DFT results

Crystal	Space group	System	Method	Remark	ε(0)	expt.
ScInN2	R-3m	-4.5% uniaxial strain along [0001]	DFT (PBEsol)	-	39.5	-
CsBrF6	No. 148	-1.5% uniaxial strain along [0001]	DFT (PBEsol)	-	6.6	-
wolframite-type WMgO4	No. 13	+0.8% biaxial strain in the (100) plane	DFT (PBEsol)	-	14.0	unstrained WMgO4 (P2/c): static permittivity = 18 (298 K, eps11 component, 5-500 kHz)
rutile GeO2	P42/mnm	at 2.5 GPa	DFT (PBEsol)	-	13.5	GeO2 (P42/mnm) at ambient pressure: static permittivity = 14.5 (single crystal, in the basal plane, infrared reflectance)
ferroelectric NbLiO3	-	-	DFT (PBEsol)	-	38.3	static permittivity = 28 (single crystal, 298 K, component along modulating field)
alpha-HfNBr	-	at 2 GPa	PBE+D3(BJ)	-	15.0	-
hieratite (K2SiF6)	-	+1% biaxial strain in the (001) plane	DFT (r2SCAN)	-	5.1	-
Ga2PAs	P-4m2	+1% biaxial strain in the (100) plane	DFT (PBEsol)	doubtful	14.4	-
rock-salt SrTe	-	+1% uniaxial strain along [111]	DFT (PBE)	-	12.0	-
Al2GaInN4	No. 8	-	DFT (PBEsol)	-	10.1	-
YSeH	P-6m2	-	DFT (PBE)	-	14.6	-
tetragonal HfSrO3	No. 140	-	DFT (PBE)	-	38.9	HfSrO3 (Pnma): static permittivity = 19 (approximate value)